First-principles data

| Compound | Symmetry | System | Theory | Bulk modulus [GPa] | measured |
|---|---|---|---|---|---|
| cubic Co3Fe | Pm-3m | - | SevenNet-l3i5 (machine-learned potential) | 213 | - |
| orthorhombic TaNb2C3 | Immm | - | PET-MAD-S 1.6 (machine-learned potential) | 230 | - |
| cubic BaSrPb2O6 | Fm-3m | - | WC | 111 | - |
| matlockite PbFCl | P4/nmm | - | SevenNet-l3i5 (machine-learned potential) | 40 | - |
| rocksalt SnC | - | - | GGA-PBEsol | 147 | - |
| SnSi2 | P3m1 | - | GGA-PBEsol | 69 | - |
| trigonal CdZn3S3Te | P3m1 | - | Stillinger-Weber (force field) | 93 | - |
| trigonal ScCu2InO4 | P-3m1 | - | GGA-PBE | 127 | - |
| tetragonal CrTaC2 | P4/mmm | at the lattice parameters of VTaC2 | PET-OMat-S (machine-learned potential) | 241 | - |
| trigonal In3AsSb2 | P3m1 | - | GGA-PBEsol | 46 | - |
| half-Heusler GdNiBi | - | - | GGA-PBEsol | 88 | - |
| orthorhombic CrFeNi2 | Pmmm | - | MACE-MPA-0 (machine-learned potential) | 186 | - |
| tetragonal Mg8SnSiGe2 | I4/mmm | - | DFT-LDA | 54 | - |
| cadmoselite (CdSe) | - | - | GGA-PBEsol | 55 | bulk modulus 53 GPa (wurtzite) |
| Fe2Pt3Mn3 | P4mm | - | MACE-MPA-0 (machine-learned potential) | 110 | - |
| cubic Ag | Fm-3m | - | MACE-MPA-0 (machine-learned potential) | 82 | bulk modulus 100.7 GPa (298 K, isothermal) |